formula & symmetry & system & functional & remark & result & measured \\
\hline
Al2Ni & I4/mcm, No. 140 & - & r²SCAN & - & DOS near EF (about ±0.2 eV) 0.353 states/eV per atom; unscreened plasma energy averaged over polarisation directions 7.018 eV; basal-plane Drude plasma energy ħω_p 7.701 eV; unscreened plasma frequency along c 5.399 eV; mean ρ0 × λ over crystal directions 8.979 10⁻¹⁶ Ω m²; basal-plane resistivity scaling figure of merit (ρ0λ) 7.530 10⁻¹⁶ Ω m² & - \\
BaGeMn & P4/nmm, No. 129 & -3% equibiaxial strain in (100), other strain components zero & TM & - & DOS near EF (about ±0.2 eV) 0.920 states/eV per atom; spin polarization near the Fermi level -32.03 %; maximum local spin moment 3.590 μ_B & unstrained BaGeMn (P4/nmm): ordered moment = 3.7 μB (for Mn, by neutron diffraction) \\
Ag2MgSc & Fm-3m, No. 225 & fixed MgScCu2 cell & r²SCAN-L & - & DOS near EF (about ±0.2 eV) 0.563 states/eV per atom; ⟨vF⟩ 5.644 10⁵ m/s & - \\
HfCoNiSi3 & R3m & at 6 GPa & r²SCAN-L & - & DOS near EF (about ±0.2 eV) 0.327 states/eV per atom & - \\
IrMo6Pt & Pm-3, No. 200 & - & LDA & - & DOS near EF (about ±0.2 eV) 1.204 states/eV per atom & - \\
CoTa2 & I4/mcm, No. 140 & - & HSE & - & DOS near EF (about ±0.2 eV) 0.642 states/eV per atom & - \\
Ge4HfTi & Amm2, No. 38 & (001) in-plane biaxial strain of -1.2% & GGA-PBEsol & - & DOS near EF (about ±0.2 eV) 0.321 states/eV per atom; elastic strain energy 3.782 meV/atom; mean in-plane normal stress in the tension-positive convention -3.148 GPa & - \\
Bi2S6Sr & P-31m, No. 162 & +2% [1-100] uniaxial strain, lateral dimensions fixed & GGA-PBEsol & - & DOS near EF (about ±0.2 eV) 0.437 states/eV per atom; elastic strain energy 2.139 meV/atom; longitudinal stress in uniaxial tension (+) or compression (−) 1.254 GPa & - \\
AlBa2O6Ru & Fm-3m, No. 225 & sheared by +4.5% between the [110] and [001] axes & LDA & not the ground state & DOS near EF (about ±0.2 eV) 0.441 states/eV per atom; spin polarization near the Fermi level 13.47 %; maximum local spin moment 1.251 μ_B & - \\
AsGeMo & P4/nmm, No. 129 & fixed NbGeAs cell & r²SCAN & - & DOS near EF (about ±0.2 eV) 0.715 states/eV per atom; unscreened plasma energy averaged over polarisation directions 3.604 eV; basal-plane Drude plasma energy ħω_p 3.891 eV; unscreened plasma frequency along c 2.945 eV; mean ρ0 × λ over crystal directions 13.43 10⁻¹⁶ Ω m²; basal-plane resistivity scaling figure of merit (ρ0λ) 11.94 10⁻¹⁶ Ω m² & - \\
BaCuGa & P4/nmm, No. 129 & - & HSE & - & DOS near EF (about ±0.2 eV) 0.602 states/eV per atom & - \\
AlCV2 MAX phase & - & +3% uniaxial deformation along [1-100] & SCAN+rVV10 & - & DOS near EF (about ±0.2 eV) 0.555 states/eV per atom; elastic strain energy 9.119 meV/atom; longitudinal stress in uniaxial tension (+) or compression (−) 8.431 GPa & - \\
B2 InPd & - & (111) in-plane biaxial strain of -2% & TM & - & DOS near EF (about ±0.2 eV) 0.316 states/eV per atom; ⟨vF⟩ 10.81 10⁵ m/s; elastic strain energy 11.20 meV/atom; mean in-plane normal stress in the tension-positive convention -5.530 GPa & - \\
CMn2 & I4/mcm, No. 140 & - & GGA-PBEsol & - & DOS near EF (about ±0.2 eV) 0.992 states/eV per atom; spin polarization near the Fermi level -8.34 %; maximum local spin moment 0.279 μ_B & - \\
In2RhY & Cmcm, No. 63 & (100) in-plane biaxial strain of +0.8% & v2-sregTM & - & DOS near EF (about ±0.2 eV) 0.571 states/eV per atom & - \\
CaMgPd2Si2 & P-3m1 & - & HISS & - & DOS near EF (about ±0.2 eV) 0.333 states/eV per atom & - \\